Simulation summary

compound  space group  theory  result  observed
ThMn2Be2  I4/mmm  DFT-r2SCAN  volumetric mass density 7.31 g/cm³; energy above the convex hull of competing phases 148 meV per atom; cohesive energy (E_coh) 4.00 eV/atom; density of states at the Fermi energy 0.89 per eV per atom  -
KCd₄As₃  P4/mmm  r2SCAN+rVV10  enthalpy of formation -0.3 eV/atom  -
RhSn  Pm3̄m  DFT-r2SCAN  mean atomic volume 17 Å³/atom  RhSn (P213): volume 16.90 Å³/atom (diffraction)
MgI2  Cmce  r2SCAN+rVV10  volumetric mass density 4.41 g/cm³; cohesive energy (E_coh) 2.79 eV/atom  MgI2 (P-3m1): cohesive energy 174.3 kcal/mol (298 K); MgI2 (hexagonal, P-3m1): density 4.43 g/cm³
Ca₂MnTcO₆  P2₁/m  r2SCAN+U  mean atomic volume 11 Å³/atom  -
CsAlF₄ (caesium tetrafluoroaluminate)  I4₁/amd  DFT-PBE  volumetric mass density 2.72 g/cm³; energy above the convex hull of competing phases 29 meV per atom; cohesive energy (E_coh) 4.78 eV/atom  -
Li₄CuCl₅  C2/m  DFT-PBEsol  volumetric mass density 2.76 g/cm³  -
ScFe₄Al₈  I4/mmm  DFT-r2SCAN  magnetization M 0.5 μ_B/atom  -
Ba4FeO5  P-4m2  r2SCAN+U  maximum magnetic moment on an individual atom 3.36 μB; saturation magnetisation μ_0M_s 0.00 T; energy advantage of parallel spin alignment over the best alternative arrangement -97 meV per magnetic atom  -
TaVN₂  P6̄m2  DFT-r2SCAN  shear elastic modulus 253 GPa; elastic modulus 611 GPa  -
BaAgAl2Ge  P4/nmm  r2SCAN+rVV10  mean atomic volume 23 Å³/atom  -
VOF (vanadium(III) oxyfluoride)  P2₁/c  DFT-r2SCAN  volumetric mass density 4.72 g/cm³; energy above the convex hull of competing phases 41 meV per atom; cohesive energy (E_coh) 5.73 eV/atom  VOF (rutile, P42/mnm): density 4.41 g/cm³ (X-ray density, X-ray cell)
CoFe2Se4  Pban  DFT-r2SCAN  maximum magnetic moment on an individual atom 3.30 μB; saturation magnetisation μ_0M_s 0.20 T  -
K₂Mg₃SiP₄  C222  a fit to the RPA's screening (on r2SCAN's bands)  screening wave vector 1.15 Å⁻¹  -
EuCoIrAs2  I-4m2  DFT-r2SCAN  mean atomic volume 19 Å³/atom  -
RbCdBr₃ (rubidium cadmium tribromide)  Pnma  r2SCAN+rVV10  mean atomic volume 31 Å³/atom  -
Cs₂NiO₃  C2/m  r2SCAN+rVV10  maximum magnetic moment on an individual atom 1.93 μB; saturation magnetisation μ_0M_s 0.00 T; energy advantage of parallel spin alignment over the best alternative arrangement -3.2 meV per magnetic atom  -
TaNbNi2B2  Pmc21  DFT-PBE  enthalpy of formation -0.6 eV/atom  -
Sc₂Co₃Si₅  C2/c  DFT-r2SCAN  mean atomic volume 14 Å³/atom  -
Ca₂ZnWO₆  R3  DFT-HSE06  mean atomic volume 12 Å³/atom  -
LuSb2O4Br  P4/mmm  DFT-r2SCAN  mean atomic volume 16 Å³/atom  -
Fe2GeS4  I-42m  DFT-r2SCAN  enthalpy of formation -0.3 eV/atom  -
SrBiCo2O6  C2  DFT-r2SCAN  mean atomic volume 14 Å³/atom  -
SnBr3  R-3  an optimally tuned hybrid (PBE-based)  SR exact-exchange weight from optimal tuning 37.3 %; quadratic spread of the Wannier function used to tune the functional 1.67 Å²  -
CsLu6SbS11  Pm  r2SCAN+rVV10  magnetization M 0.0 μ_B/atom  -
Os₃Al₂Ge₃  P4̄n2  DFT-r2SCAN  enthalpy of formation -0.2 eV/atom  -
Sr(OH)2·2H2O  C2  r2SCAN+rVV10  theoretical Eg 4.7 eV  -
α-molybdenum(III) chloride  -  r2SCAN linear response  energy width of the spin-wave dispersion from a linear-response (LR) calculation 53 meV; Weiss temperature from linear-response exchange parameters -276 K; spin-wave velocity vsw from linear-response theory 21.4 km s⁻¹  -
PtAl₂I₂  P3̄m1  r2SCAN+rVV10  theoretical Eg 0.0 eV  -
SrMgSn  P6₃mc  optB86b-vdW  volumetric mass density 4.38 g/cm³; energy above the convex hull of competing phases 41 meV per atom; density of states at the Fermi energy 0.11 per eV per atom  -
C49 titanium disilicide  -  DFT-PBE  shear elastic modulus 106.7 GPa; elastic modulus 251 GPa  TiSi2 (C49, Cmcm): Young's modulus 142 GPa (film, wafer curvature); TiSi2 (Fddd): shear modulus 115 GPa
Rb₂TaAgPo₄  Fddd  DFT-HSE06  theoretical Eg 1.8 eV  -